Calculated properties

Q: What does GGA-PBE give for Nb9Co4Ge (I4/mcm)?
A: The volume is 15.8 Å³/atom.

Q: What does PET-OMat-S (machine-learned potential) give for Nb2Si (P-3m1)?
A: The volume is 17.8 Å³/atom.

Task: estimate the CHGNet 0.3.0 (machine-learned potential) result for the hafnium zirconium silicide HfZrSi2 (No. 11).
Answer: volume 17.4 Å³/atom

Q: What does WC give for wurtzite GaN (P63mc)?
A: The volume is 11.8 Å³/atom.
In experiments on GaN (P63mc), the volume is 11.52 Å³/atom (diffraction).

Task: estimate the CHGNet 0.3.0 (machine-learned potential) result for the scandium gallium aluminum oxide ScGaAl2O6 (No. 146) (+4.5% (0001) biaxial strain).
Answer: volume 10.3 Å³/atom

Q: What does SevenNet-l3i5 (machine-learned potential) give for the mercury sulfide HgS (No. 186)?
A: The volume is 27.1 Å³/atom.
Measurements on HgS (F-43m) find a volume of 25.05 Å³/atom (diffraction).

Q: What does r²SCAN+rVV10 give for the platinum telluride PtTe2 (No. 164) (under uniaxial strain of +1% in the [0001] direction)?
A: The volume is 25.3 Å³/atom.
Measurements on unstrained PtTe2 (P-3m1) find a volume of 24.43 Å³/atom (diffraction).

Q: What does SevenNet-0 (machine-learned potential) give for the gallium aluminum oxide Ga3AlO6 (No. 8)?
A: The volume is 10.7 Å³/atom.